With PBEsol, we obtain for TaNbO4 [P21/c] (-1.5% uniaxial strain along [100]) a volume of 11.6 Å³/atom.

Calculations on Fe₂Sb [P4/nmm] with r²SCAN yield a net spin moment of 1.79 μB per atom.

With r²SCAN, we obtain for YCu4Al8 [I4/mmm] a crystallographic density Dx of 4.774 g/cm³, an average nearest-neighbor distance of 2.614 Å, a cell parameter a of 8.741 Å, a c-axis length of 5.090 Å and a mean bond length between the Y site and its 20 nearest neighbours of 3.221 Å. Experiment gives YCu4Al8 (I4/mmm) a = 8.748, c = 5.146 Å (Mn12Th type).

Calculations on TiTa₂NbC₄ [P2/m] with RPBE (remark: doubtful: it includes the strain energy of another functional's geometry) yield a formation enthalpy of -0.73 eV per atom.

Calculations on Pb₂SSe [P4/mmm] with PBE yield an energy relative to the Pmmm phase of 2.55 meV/atom.

Calculations on MoSeTe [R3m] with PBE+D3(BJ) yield a second-order elastic constant C13 of 19.80 GPa, a second-order elastic constant C33 of 60.99 GPa, a second-order elastic constant C44 of 27.00 GPa and a Poisson's ratio νH in the Hill approximation of 0.202.

Calculations on Na₃LiNi₄F₁₂ [Pm] with PBE+U yield a cell parameter a of 5.342 Å, a length of lattice vector b of 7.727 Å, a c-axis length of 5.537 Å and a β (conventional cell) of 90.10 degrees.

Calculations on a sheet of V2O5 (+3% uniaxial strain along a shortest lattice vector) with r²SCAN yield an electron affinity (EA) of 6.72 eV.

With PBE+D3(BJ), we obtain for Ti₃ReS₄Se₄ [P-6m2] (lattice parameters set to Mo₃ReS₄Se₄ values) a DOS near EF (about ±0.4 eV) of 0.540 states/eV per atom, a spin polarization P close to the Fermi level of 7.18 % and a maximum spin magnetic moment on a single atom of 0.405 μB.

Calculations on FePtPdNi [P2/m] (uniaxial [100] strain of +4.5%, laterally clamped) with r2SCAN+rVV10 yield a net spin moment of 1.22 μB per atom.

With r2SCAN+D3(BJ)-ATM, we obtain for ZrSiC₂ [P3m1] (under biaxial strain of -0.8% in the (0001) plane) (remark: doubtful) a mean electronic dielectric constant ε∞ of 12.96 and a n∞ (orientational average) of 3.600.

With LDA, we obtain for FeSe [P4/nmm] (remark: doubtful) a volume of 17.1 Å³/atom. In experiments on it, the volume is 19.68 Å³/atom (293 K, diffraction).

With WC, we obtain for PbCdSSe [P4/mmm] a DOS near EF (about ±0.2 eV) of 0.150 states/eV per atom.

Calculations on GaAlNSb [P3m1] with r²SCAN yield a crystallographic density Dx of 5.064 g/cm³, an average nearest-neighbor distance of 2.117 Å, a cell parameter a of 3.695 Å, a c-axis length of 6.446 Å and a mean bond length between the Sb site and its 4 nearest neighbours of 2.599 Å.

Calculations on ZrS [P4/nmm] (-2.25% biaxial strain in the (001) plane) with LDA yield a calculated E_gap of 0.00 eV. Experiment gives unstrained ZrS (NaCl type, Fm-3m) a band gap of 0 eV (a metal, no gap).

With PBEsol, we obtain for SrCuPt [Imma] a volume of 18.6 Å³/atom.